Computed values

B2 RuGa (space group Pm-3m) (at 3 GPa) was studied in GGA-PBE, where its density of electronic states g(E) within roughly 0.2 eV on either side of the Fermi level equals 0.939 states/eV per atom and its ⟨vF⟩ equals 4.617 10⁵ m/s.
zinc blende BP (space group F-43m) (+2.4% uniaxial strain along [111]) was studied in PBEsol on HSE06 bands + spin-orbit coupling, where its isotropically averaged electron mobility μe at 300 K equals 870.5 cm²/(V s), its μe along the stress axis at 300 K equals 1082 cm²/(V s), its average electron mobility perpendicular to the stress at 300 K equals 764.6 cm²/(V s), its hole mobility μh at 300 K (averaged over directions) equals 1663 cm²/(V s), its hole mobility along the stress direction at 300 K equals 759.8 cm²/(V s) and its mean hole mobility transverse to the applied stress at 300 K equals 2114 cm²/(V s). Measurements on unstrained BP (sphalerite, F-43m) find a hole mobility of 70 cm²/(V s) (300 K, low-temperature form). Measurements on unstrained BP (zincblende, F-43m) find an electron mobility of 40 cm²/(V s) (300 K, approximate).
Within PET-OMAD-S (machine-learned potential), NaCl-type ScBi is found to have a V/N of 26 Å3/atom.
Within PET-OMat-S (machine-learned potential), TiWRuNi (space group F-43m) is found to have a V/N of 14 Å3/atom.
ω-Ti was studied in r²SCAN, where its density of electronic states g(E) within roughly 0.2 eV on either side of the Fermi level equals 0.804 states/eV per atom, its ⟨vF⟩ equals 2.256 10⁵ m/s, its G_VRH equals 70.49 GPa, its VRH Young's modulus equals 176.5 GPa, its C11 equals 210.4 GPa and its C12 equals 84.88 GPa. When it is measured, the shear modulus is 60 GPa (polycrystal, resonant ultrasound), the Young's modulus is 152 GPa (polycrystal, resonant ultrasound), the C11 is 178.9 GPa (300 K, measured polycrystal stiffness) and the C12 is 90.2 GPa (300 K, measured polycrystal stiffness).
O3-NaScO2 (+2% biaxial strain in the (0001) plane) was studied in PET-OMat-S (machine-learned potential), where its V/N equals 12 Å3/atom. As measured, unstrained NaScO2 (R-3m) has a volume of 11.77 Å³/atom (diffraction).
Within GGA-PBEsol, smithsonite (ZnCO3) (space group R-3c) (at 5 GPa) is found to have a G_VRH of 62.11 GPa, a VRH Young's modulus of 164.5 GPa, a C11 of 297.7 GPa, a C12 of 137.3 GPa and a C13 of 104.9 GPa.
Within GGA-PBEsol, TiTaNbC3 (space group I4mm) is found to have a lattice parameter a of 3.115 angstrom, a cell length c of 13.18 angstrom, a crystal density of 9.291 g/cm^3 and an average nearest-neighbor distance of 2.162 angstrom.
cubic BAs (space group F-43m) (-0.75% uniaxial strain along [110]) was studied in GGA-PBE, where its calculated Eg equals 1.1 eV. In experiments on unstrained BAs (cubic (zinc blende), F-43m), the band gap is 1.82 eV (single crystal, 300 K, UV-visible absorption).
hexagonal Na3P (space group P63/mmc) (-1% biaxial strain in the (0001) plane) was studied in r²SCAN (remark: without LO-TO splitting), where its highest Γ-point phonon frequency equals 250 cm⁻¹.
CsAu3Te2 (space group P-3m1) was studied in GGA-PBEsol, where its C13 equals 11.04 GPa, its C33 equals 11.26 GPa, its C44 equals 12.51 GPa, its VRH Poisson's ratio equals 0.307, its longitudinal wave velocity of the polycrystalline aggregate equals 1.531 km s⁻¹ and its vt (polycrystal) equals 0.808 km s⁻¹.
TaRu2Ga (space group Fm-3m) (on the lattice of TaNi2Ga) was studied in WC, where its calculated Eg equals 0.0 eV.
Within PBEsol on HSE06 bands + spin-orbit coupling, alpha-GaN is found to have an isotropically averaged electron mobility μe at 300 K of 1597 cm²/(V s), a μn (⊥ c, T = 300 K) of 1656 cm²/(V s), a c-axis electron mobility at 300 K of 1481 cm²/(V s), a mean μe in the strained plane at 300 K of 1656 cm²/(V s), an out-of-plane electron mobility at 300 K under in-plane strain of 1481 cm²/(V s) and a hole mobility μh at 300 K (averaged over directions) of 59.89 cm²/(V s). When it is measured, the electron mobility is 1300 cm²/(V s) (bulk), the electron mobility is 1200 cm²/(V s) (wurtzite, bulk), the electron mobility is 900 cm²/(V s) (2H, 300 K, donor density 1e16 cm-3) and the hole mobility is 30 cm²/(V s) (wurtzite).
Ti3VCN3 (space group P4mm) was studied in GGA-PBEsol, where its heat of formation equals -1.5 eV atom⁻¹.
Ru2IrNi (space group P3m1) was studied in GGA-PBEsol, where its density of electronic states g(E) within roughly 0.2 eV on either side of the Fermi level equals 1.000 states/eV per atom, its ⟨vF⟩ equals 3.948 10⁵ m/s, its G_VRH equals 153.4 GPa, its VRH Young's modulus equals 396.9 GPa, its C11 equals 574.5 GPa and its C12 equals 200.4 GPa.
LaAuGa (space group P63/mmc) was studied in GGA-PBEsol, where its lowest q = 0 optical phonon frequency ν_opt (minus sign if imaginary) equals 56.89 cm⁻¹.
Within LDA, TiSiC2 (space group P-4m2) is found to have a calculated Eg of 0.2 eV.
MgAg2In (space group Fm-3m) was studied in GGA-PBEsol (remark: without LO-TO splitting), where its highest Γ-point phonon frequency equals 208 cm⁻¹.
Ti2O3 (space group P-3m1) was studied in GGA-PBEsol, where its V/N equals 11 Å3/atom. Experiment gives Ti2O3 (R-3c) a volume of 10.53 Å³/atom (diffraction).
Within GGA-PBEsol, rutile SnO2 (space group P42/mnm) (remark: without LO-TO splitting) is found to have a highest Γ-point phonon frequency of 733 cm⁻¹. Experimentally, it has a highest zone-centre phonon of 782 cm⁻¹ (rutile, single crystal, B2g).
Within PBE+D4, B1 BaTe is found to have a V/N of 43 Å3/atom. Experimentally, it has a volume of 42.62 Å³/atom (diffraction).
Within PET-OMAD-S (machine-learned potential), YNi2 (space group Fd-3m) is found to have a longitudinal wave velocity of the polycrystalline aggregate of 4.972 km s⁻¹, a vt (polycrystal) of 2.601 km s⁻¹ and a θD from the mean sound velocity of 353.5 K. Experiment gives YNi2 (F-43m) a Debye temperature of 295 K (polycrystal, calorimetric, Cp/T against T² below 4 K).
NaNGeO (space group R3m) was studied in r²SCAN, where its me* equals 0.37 mₑ.
ordered CdS0.5Te0.5 (space group P3m1) was studied in PBE0, where its calculated smallest direct gap equals 1.398 eV.